DFT results

C$_{8}$H$_{10}$N$_{2}$Se$_{6}$ (P1) by HSE06+D3(BJ) (remark: doubtful) → hole mass (harmonic mean over directions) 2.213 m_e
neptunium(III) fluoride (P6$_{3}$/m) by HSE06 → calculated band gap 3.52 eV
Mg$_{2}$In$_{4}$AlZnSn$_{4}$ (I222), -1.5% equibiaxial strain in (010) by PBEsol (remark: doubtful) → energy relative to the unstrained cell 3.173 meV/atom
hafnium(IV) silicate (I4$_{1}$/amd) by PBEsol → volume 10.7 Å³/atom [experiment: volume 10.73 Å³/atom (diffraction)]
Na2HgMnCl6 (R3) by PBEsol (remark: doubtful) → hole mass (harmonic mean over directions) 1.200 m_e
η-AuSn$_{4}$ (Ccce), +3% uniaxial deformation along [010], cell otherwise fixed by mBEEF → density of states within about 0.2 eV of the Fermi level 0.437 states/eV per atom
Ba$_{2}$MnGa$_{2}$O$_{6}$ (R$\bar{3}$m) by SevenNet-l3i5 (machine-learned potential) → elastic constant C44 0.43 GPa, Poisson's ratio (Hill average) 0.396
Zr$_{8}$W (I4/mmm), (001) plane strained biaxially by +1%, remaining dimensions unchanged by PET-MAD-S 1.6 (machine-learned potential) → energy relative to the unstrained cell 2.242 meV/atom, mean in-plane stress, positive in tension 1.597 GPa
TaW$_{3}$Cu$_{2}$ (Cmmm) by r²SCAN+rVV10 → density of states within about 0.2 eV of the Fermi level 0.652 states/eV per atom
TiTcPtAl (F$\bar{4}$3m) by MS2 → calculated smallest direct gap 0.373 eV
Ag$_{2}$CoAl$_{3}$ (P3m1) by MACE-MPA-0 (machine-learned potential) → volume 15.5 Å³/atom
WPd$_{2}$NiGe$_{2}$ (P$\bar{4}$m2), external pressure of 3 GPa by MGGAC → density of states within about 0.2 eV of the Fermi level 0.951 states/eV per atom